Computed values

- orthorhombic BaSrCeO4 (space group Pnma, orthorhombic): r2SCANh computed energy band gap 3.0 eV
- RbTl2BiSe3 (space group P213), (110) surface: r2SCAN+rVV10 specific surface energy 0.3 J/m²
- cubic LiNbFeSi (space group F-43m, cubic): DFT (r2SCAN) shear modulus μ 114 GPa, Young's modulus (Y) 283 GPa
- Mn5Si3-type Y5Si3(10-10): DFT (r2SCAN) specific surface energy 1.4 J/m²
- rhombohedral PbInI3 (space group R-3, rhombohedral): HSE06+D3 net spin moment 0.0 μB per atom
- tetragonal Cu2MgO4 (space group I41/a, tetragonal): DD-r2SCANH with spin-orbit coupling computed energy band gap 1.8 eV
- rhombohedral CuGeAsTe (space group R3m, rhombohedral), V_{Te}⁰, Te-rich: r2SCAN+rVV10 E_form 1.7 eV
- hexagonal Sr2IrO4 (space group P-62m, hexagonal): DFT (r2SCAN) (remark: the magnetic order is undecided) site magnetic moment (max.) 0.45 μ_B, Js 0.04 T, energy by which FM order is favored over the best competing order -1 meV per magnetic atom [experiment: Sr2IrO4 (I41/acd): saturation moment per atom = 0.0071 μB (polycrystal, 5 K, weak ferromagnet, moment at 70 kOe, vibrating sample magnetometer); Sr2IrO4 (tetragonal layered perovskite, I41/acd): ordered moment = 0.36 μB (single crystal, for Ir, single-crystal neutron scattering)]
- tetragonal Li4CaIn2GeTe4S4 (space group P-42m, tetragonal): DFT (r2SCAN) shear modulus μ 13 GPa, Young's modulus (Y) 35 GPa
- LiIn4Al3As6Te2 (space group P-4): r2SCAN+rVV10 ΔHf -0.5 eV atom⁻¹
- orthorhombic BaCuScSe3 (space group Cmcm, orthorhombic): hybrid DFT (HSE06) computed energy band gap 1.5 eV
- rhombohedral Ba7Al12O25 (space group R3m, rhombohedral): hybrid DFT (HSE06) net spin moment 0.0 μB per atom